Calculated properties

* hexagonal Rh₆TmSi₄ [P-6m2]: r2SCAN volume 14.3 A^3/atom
* tetragonal Be₂Ta₃ [P4/mbm]: r2SCAN volume 14.1 A^3/atom
* olivine-type Al₂MgS₄: r2SCAN volume 19.2 A^3/atom; vs observed: volume 19.10 Å³/atom (diffraction)
* orthorhombic Au₃Sc [Pmmn]: r2SCAN volume 17.9 A^3/atom
* monoclinic Al₂Te₂Se [Cc]: r²SCAN+rVV10 volume 29.8 A^3/atom
* tetragonal In₂BeHg₄Te₈ [I-4m2]: r²SCAN+rVV10 volume 32.8 A^3/atom
* orthorhombic Ir₂Ni [Immm]: r2SCAN volume 13.0 A^3/atom
* MgGeAs2 [I-42d]: HSEsol volume 24.1 A^3/atom
* CoPbGe [F-43m]: r2SCAN volume 18.7 A^3/atom
* monoclinic In₅Cd₂Mg₅ [C2/m]: r2SCAN volume 22.9 A^3/atom
* wurtzite-stannite Cu2CdGeS4 [Pmn21]: HSEsol volume 19.4 A^3/atom; vs observed: volume 19.85 Å³/atom (diffraction)
* Heusler SnMnCo₂: r2SCAN volume 13.2 A^3/atom; vs observed: volume 13.57 Å³/atom (diffraction)
* rhombohedral GaF₃ [R-3c]: r²SCAN+rVV10 volume 11.2 A^3/atom; vs observed: volume 11.77 Å³/atom (293 K, diffraction)
* monoclinic HgAgS [C2/m]: r2SCAN volume 24.2 A^3/atom
* Li3YIn4 [I-4m2]: r²SCAN+rVV10 volume 22.1 A^3/atom
* orthorhombic Ga₂MoTi₃ [Cmmm]: r2SCAN volume 15.6 A^3/atom